GGA-PBEsol gives BaTa2As2O11 (R-3m) a bulk modulus of 80 GPa.

GGA-PBEsol predicts that the Ca-Sc-Ag-Pb compound CaScAg2Pb2 (P-3m1) (on the lattice of CaScCu2Pb2) has a lowest optical phonon at the zone centre (negative if imaginary) of 62.50 cm⁻¹.

r2SCAN-L gives ordered W0.6Mo0.4C (P-6m2) a density of states within about 0.2 eV of the Fermi level of 0.173 states/eV per atom.

PET-MAD-S 1.6 (machine-learned potential) gives ordered AlP0.2Sb0.8 (Imm2) a volume of 27.5 Å³ per atom.

GGA-PBEsol gives Ag4Al (Immm) (remark: without LO-TO splitting) a highest zone-center phonon of 216 cm⁻¹.

HISS predicts that NiAs-type ScTe (P6_3/mmc) (+2% uniaxial strain along [1-100]) has a volume of 25.6 Å³ per atom.

rev-vdW-DF2 gives trigonal Se (P3121) a volume of 25.7 Å³ per atom. As measured, Se (P3121) has a volume of 26.10 Å³/atom (diffraction).

GGA-PBEsol gives SiC (Imm2) (at 16 GPa) a lowest optical phonon at the zone centre (negative if imaginary) of 293.6 cm⁻¹.

rSCAN gives sodium magnesium gallium oxide (NaMg2GaO4) (I-42m) (remark: doubtful) a hole mass (harmonic mean over directions) of 7.200 m_e.

r²SCAN predicts that BaYBS4 (C2/m) has a formation energy of -1.79 eV per atom.

r²SCAN gives SnSi4GeC4 (Cm) a formation energy of 0.15 eV per atom.

rMS-RPBEl gives the Mg-Hf-Zn compound MgHfZn4 (P6/mmm) (remark: doubtful: it includes the strain energy of another functional's geometry) a formation energy of -0.22 eV per atom.

r²SCAN predicts that ordered Ba0.2Ca0.8Te (C2/m) (-3% biaxial strain in the (001) plane) has a volume of 33.3 Å³ per atom.

GGA-PBEsol gives sodium yttrium sulfide (NaYS2) (I4_1/amd) a lowest optical phonon at the zone centre (negative if imaginary) of 94.70 cm⁻¹, a mean electronic relative permittivity of 5.833, a long-wavelength refractive index (mean over directions) of 2.415 and a birefringence (extraordinary less ordinary index) of -0.061.

GGA-PBEsol predicts that potassium indium iodide (K2InI5) (C2) has an electron effective mass of 0.45 electron masses.

GGA-PBEsol gives titanium tungsten germanide (TiWGe) (I4mm) a density of states within about 0.2 eV of the Fermi level of 0.471 states/eV per atom, a mean Fermi velocity of 3.426 10⁵ m/s, a shear modulus (Hill average) of 103.6 GPa, a Young's modulus (Hill average) of 264.6 GPa, an elastic constant C11 of 310.1 GPa and an elastic constant C12 of 146.7 GPa.

optB88-vdW predicts that Mg2SiO4 (Fd-3m) has a formation energy of -3.04 eV per atom. Experiment gives Mg2SiO4 (Fd-3m) a formation enthalpy of -513.3 kcal/mol (spinel, 298 K).

r²SCAN gives GaAl2B2N5 (R3m) (-0.75% biaxial strain in the (0001) plane) a volume of 8.7 Å³ per atom.

SevenNet-0 (machine-learned potential) gives lithium potassium aluminum chloride (LiK2AlCl6) (Fm-3m) a formation energy of -1.85 eV per atom.

vdW-DF3-opt2 predicts that AgAlS2 (P3m1) (+3.38% shear strain between [0001] and [11-20]) has a calculated band gap of 1.68 eV. Measurements on unstrained AgAlS2 (I-42d) find a band gap of 3.19 eV (single crystal, 300 K, thermoreflectance).

GGA-PBEsol gives AlSbO3 (R3m) a volume of 11.2 Å³ per atom.

LDA predicts that magnesium lead selenide (MgPb4Se5) (R3m) has a calculated smallest direct gap of 1.020 eV.

LAK predicts that the Pd-In compound PdIn2 (P4/mmm) has a volume of 23.2 Å³ per atom.

LDA predicts that Rh3Al (P4/mbm) (remark: doubtful: it includes the strain energy of another functional's geometry) has a formation energy of -0.46 eV per atom.